crystal; space group; case; theory; remark; result; measured
ZnPtF6; R-3; -; HSEsol; -; computed band gap 4.07 eV; -
AuGa; Cmmm; -; PBEsol; doubtful: it relaxed to a cell whose proportions differ from the given one's by over 8%; "density of states within about 0.2 eV of the Fermi level 0.297 states/eV per atom; mean Fermi velocity 10.30 10⁵ m/s"; -
Al1 Ga1 In2 O6; P6̄m2; -; PBEsol; -; "lattice constant a 3.289 Å; lattice constant c 11.96 Å; density 6.258 g/cm³; mean distance to the nearest neighbour 1.963 Å; shortest distance from Al to its first shell of neighbours 1.876 Å; longest distance from Al to its first shell of neighbours 1.899 Å"; -
Ba1 N8 Si6; Imm2; -; PBE; -; electron effective mass 1.02 m_e; -
alpha-Ti; P63/mmc; -; EAM (force field); -; "shear modulus (Hill average) 37.45 GPa; Young's modulus (Hill average) 100.5 GPa; energy relative to the fcc structure -6.49 meV/atom"; shear modulus = 44 GPa, Young's modulus = 106 GPa (tensile)
Co1 Cu1 Pt1 Ru1; P4mm; -; PBE; -; "density of states within about 0.2 eV of the Fermi level 0.915 states/eV per atom; mean Fermi velocity 2.965 10⁵ m/s; largest spin moment on one atom 0.000 μB"; -
Cd5 S3 Se3 Zn1; P3m1; +0.5% (0001) biaxial strain; PET-OMat-S (machine-learned potential); -; "energy relative to the unstrained cell 0.338 meV/atom; mean in-plane stress, positive in tension 0.398 GPa"; -
C2 Hf1 N6 Nb7; Pmm2; -1.2% (100) biaxial strain; r²SCAN; -; "density of states within about 0.4 eV of the Fermi level 0.403 states/eV per atom; energy relative to the unstrained cell 7.793 meV/atom; mean in-plane stress, positive in tension -9.443 GPa"; -
HfTi3O8; Cmmm; +3% biaxial strain in the (100) plane, other dimensions held; r²SCAN; -; "hole mass (harmonic mean over directions) 2.282 m_e; energy relative to the unstrained cell 35.33 meV/atom; mean in-plane stress, positive in tension 16.39 GPa"; -
Al4 As3 Sb1; Cm; +0.5% (010) biaxial strain; SevenNet-l3i5+D3(BJ) (machine-learned potential); -; volume 24.7 Å³/atom; -
Bi4 S3 Te3; R3m; -; r2SCAN+rVV10; -; computed band gap 0.54 eV; Bi2Te1.5S1.5 (alloy, R-3m): band gap = 0.2 eV (ARPES at 10-80 K)
Ni2 Pd1; P6̄m2; -; AM05; doubtful: it includes the strain energy of another functional's geometry; formation energy 0.12 eV/atom; -
Re1 S4 V1; -; two-dimensional (2D) nanosheet, uniaxial strain of +1.5% parallel to the shortest primitive vector; optB88-vdW; -; "energy relative to the unstrained cell 2.469 meV/atom; uniaxial stress, positive in tension 1.826 N/m"; -
NbVW2; P2/m; -1.2% uniaxial strain along [010]; PBE; -; "density of states within about 0.2 eV of the Fermi level 0.793 states/eV per atom; mean Fermi velocity 4.919 10⁵ m/s; energy relative to the unstrained cell 1.390 meV/atom; uniaxial stress, positive in tension -2.473 GPa"; -
Ni1 Pt1 Te2; R3m; +0.75% (0001) biaxial strain; LDA; -; volume 20.7 Å³/atom; -
C2 Ge1 Si2; R3m; P = 1.5 GPa; rev-vdW-DF2; -; "lattice constant a 2.883 Å; lattice constant c 52.20 Å; density 4.051 g/cm³; mean distance to the nearest neighbour 1.954 Å; shortest distance from Si to its first shell of neighbours 1.830 Å; longest distance from Si to its first shell of neighbours 2.883 Å"; -
As1 In2 P1; R3m; +3% [112̄0] uniaxial strain, lateral dimensions fixed; LAK; -; "energy relative to the unstrained cell 7.685 meV/atom; uniaxial stress, positive in tension 2.929 GPa"; -
Cd3 Pb1 S4; Pm3̄m; -; PET-OMAD-S (machine-learned potential); without LO-TO splitting; highest zone-center phonon 229 cm-1; -
B2 Co3 Zr1; P6/mmm; +1% strain applied along the [112̄0] axis; PBE; -; volume 10.4 Å³/atom; unstrained B2 Co3 Zr1 (P6/mmm): volume = 10.39 Å³/atom (diffraction)
Ge1 O2 Sn1; P4/nmm; +1.5% (001) biaxial strain; LDA; -; "energy relative to the unstrained cell 4.709 meV/atom; mean in-plane stress, positive in tension 3.277 GPa"; -
LuTa3O9; P21/m; -2.25% biaxial strain in the (100) plane; r²SCAN; -; volume 11.9 Å³/atom; -
C2 Hf5 N3; I4/mmm; -; LDA; doubtful: it includes the strain energy of another functional's geometry; formation energy -1.91 eV/atom; -
Hf1 O6 Si1 Zn2; R3; -; MS2; -; electron effective mass 0.35 m_e; -
Co1 Ni1 Si4; R3̄m; -0.8% (112̄0) biaxial strain; PET-OMAD-S (machine-learned potential); -; "energy relative to the unstrained cell 1.738 meV/atom; mean in-plane stress, positive in tension -2.626 GPa"; -